- vanadium rhenium tungsten phosphide (V3Re2WP6) [P-31m]: RPA@r2SCAN ΔE_mix vs. P-3m1 VWP2 and P-3m1 VReP2 -2.647 meV per atom
- sodium rubidium thallium iodide (NaRb2TlI6) [R-3]: DFT-PBEsol volume per atom 42 A^3/atom
- WC-type ZrSe [P-6m2]: DFT (LDA) heat of formation -1.5 eV per atom
- 1T-HfSe2, -1% [11-20] uniaxial strain: PET-MAD-S 1.6+D3(BJ) (machine-learned potential) volume per atom 25 A^3/atom
- tantalum oxide (Ta2O5) [Pmmn], (001)-plane biaxial strain: -1%: PET-OMat-S (machine-learned potential) mean κ_lat (T = 300 K) 10.28 W m⁻¹ K⁻¹, isotropic average of the lattice thermal conductivity tensor at 300 K in the absence of isotopic disorder 10.28 W m⁻¹ K⁻¹ [observed: Ta2O5 (phase not stated): thermal conductivity 0.12 W/(m K) (cross-plane, 0.5-2.0 um sputtered film on silicon)]
- ZrWAg intermetallic [P4/nmm]: rev-vdW-DF2 heat of formation 0.0 eV per atom
- strontium iridium boride (SrIr3B2) [P6/mmm]: optB88-vdW average DOS within approximately ±0.2 eV of the Fermi level 0.175 states/eV per atom
- BaRh2Cu3 intermetallic [P6/mmm]: DFT-r2SCAN ρ_calc 8.867 g/cc, unit-cell edge length c 4.284 Å
- α-SnSe [Pnma], applied [010]–[100] shear of +2.25%: DFT-HSE06 (remark: doubtful: the cell may not be fully relaxed) calculated min. direct gap 1.334 eV [observed: unstrained SnSe (orthorhombic (GeS-type, Pnma)): smallest direct gap 1.07 eV (single crystal, 20 K, photoreflectance)]
- AuGeP [R3m]: DFT (LDA) calculated min. direct gap 1.130 eV
- Y2SiMoO8 [I-4], (001)-plane biaxial strain: +1.2%: SevenNet-0+D3(BJ) (machine-learned potential) elastic strain energy 2.905 meV per atom, average in-plane stress (tensile positive) 3.241 GPa
- Mg3Pd2AuGa3 [P-62m]: DFT-r2SCAN average DOS within approximately ±0.2 eV of the Fermi level 0.321 states/eV per atom
- ZrTiCu intermetallic [P4/nmm]: DFT-PBEsol heat of formation -0.1 eV per atom
- MoRh2Al intermetallic [I4/mmm]: DFT-HSE06 magnetization M 0.2 μB per atom
- vanadium tungsten oxide (V2WO8) [Cm]: DFT-r2SCAN (remark: doubtful: two programs disagree under PBEsol) unit-cell edge length c 4.107 Å
- CdI2-type TiTe2, +0.5% [1-100] uniaxial strain: SCAN+rVV10 volume per atom 27 A^3/atom [observed: unstrained TiTe2 (P-3m1): volume 26.76 Å³/atom (diffraction)]
- TaAu5 intermetallic [C2/m]: EAM (force field) (remark: doubtful: it relaxed to a cell whose proportions differ from the given one's by over 8%; without LO-TO splitting) top zone-centre optical mode 126 cm^-1
- rubidium potassium iridium bromide (Rb2KIrBr6) [Fm-3m]: PBE0-1/3 highest phonon frequency at q = 0 for the cell used in the calculation 230.0 cm^-1
- BaSnN2 [P4/nmm]: HISS (remark: without LO-TO splitting) top zone-centre optical mode 681 cm^-1
- Ba2PbGeO6 [P2_1]: DFT-r2SCAN static dielectric constant 11
- strontium copper germanide (SrCuGe) [I4_1md]: MS0 calculated band gap 0.0 eV
- calcium tin fluoride (CaSnF6) [Fm-3m], under 4 GPa pressure: HSE06+BSE lowest direct exciton binding energy 3.047 eV, lowest bright exciton energy 6.102 eV, n at 589 nm including e–h interaction 1.445
- BaSr2Tl3S3Cl3 [Cm], (001)-plane biaxial strain: +1%: DFT-r2SCAN longest Sr–X distance (X = first-shell neighbor) 2.980 Å, out-of-plane strain ε_⊥ for the (001) orientation -0.965 %
- CsScS2 [P63/mmc]: PET-MAD-S 1.6 (machine-learned potential) (remark: without LO-TO splitting) top zone-centre optical mode 363 cm^-1
- La3H3I2ClBr3 [Cm]: r2SCAN+D3(BJ) volume per atom 27 A^3/atom
- InAsS [P2_1/m], +1.6% [100] uniaxial strain: BEEF-vdW volume per atom 25 A^3/atom
- Ir2RhAl3 [Cmmm]: SCAN+rVV10 volume per atom 13 A^3/atom
- rubidium cadmium chloride (RbCdCl3) [P6_3/mmc], (10-10) in-plane biaxial strain of +1.5%, no out-of-plane cell relaxation: PET-OMat-S (machine-learned potential) (remark: without LO-TO splitting) top zone-centre optical mode 237 cm^-1
- Li2Ga2S2TeSe [C2]: DFT-PBEsol directionally averaged hole effective mass (harmonic mean) 0.501 mₑ, G_VRH 18.55 GPa, isotropic Young's modulus in the Voigt–Reuss–Hill (VRH) scheme 48.03 GPa, highest phonon frequency at q = 0 for the cell used in the calculation 357.9 cm^-1, ΔE_mix vs. I212121 LiGaSTe and I212121 LiGaSSe 2.557 meV per atom, Poisson's ratio (Voigt–Reuss–Hill average) 0.295
- C2F4 [P2_1/c], under 2 GPa pressure: vdW-DF3-opt1 volume per atom 11 A^3/atom
- Cd2SnGeBr8 [P-1]: LC-ωPBE (remark: doubtful: the step to a band edge, which was taken from another method's bands, may not hold here) calculated band gap 7.6 eV
- MnNi5 intermetallic [Cmmm]: DFT-r2SCAN volume per atom 11 A^3/atom